Simulation summary

Ge3S5Se5Sn2 [No. 156] by HSE06+D3(BJ) -> volume 21 Å³/atom
t-O2Zr, +2% axial strain in the [100] direction by PET-MAD-S 1.6+D3(BJ) (machine-learned potential) -> volume 11 Å³/atom; vs measured: unstrained O2Zr (P42/nmc): volume 11.13 Å³/atom (diffraction)
GaAlSb2 [P-4m2] by r2SCAN meta-GGA -> volume 29 Å³/atom
LaNiO4 [No. 2] by CHGNet 0.3.0 (machine-learned potential) -> volume 13 Å³/atom
BaInPdSi2 [No. 107] by SevenNet-l3i5 (machine-learned potential) -> volume 23 Å³/atom
Br3ClRb4 [No. 221], -1.2% axial strain in the [110] direction by PET-MAD-S 1.6+D3(BJ) (machine-learned potential) -> volume 39 Å³/atom
Cd3Se3TeZn [No. 8], pressurized to 4.5 GPa by Stillinger-Weber (force field) -> volume 26 Å³/atom
HgSSe4Zn4 [No. 119] by HSE06 hybrid DFT -> volume 24 Å³/atom
AsMg4N6P [No. 8] by PET-OMat-S+D3(BJ) (machine-learned potential) -> volume 11 Å³/atom
Au2CuHf [No. 123] by r2SCAN meta-GGA -> volume 17 Å³/atom
GeSi2Sn2 [No. 8] by SevenNet-0 (machine-learned potential) -> volume 27 Å³/atom
BeZn3S2Se2 [Cmm2], -0.5% biaxial strain in the (001) plane by GGA-PBEsol -> volume 19 Å³/atom
Ag8Pt [No. 139] by GGA-PBEsol -> volume 16 Å³/atom
Ag2AsNi3 [No. 166] by MACE-MPA-0 (machine-learned potential) -> volume 14 Å³/atom
In2SeTe [No. 99] by GGA-PBEsol -> volume 27 Å³/atom
MnNiO6Pd [No. 149] by r2SCAN+rVV10 -> volume 10 Å³/atom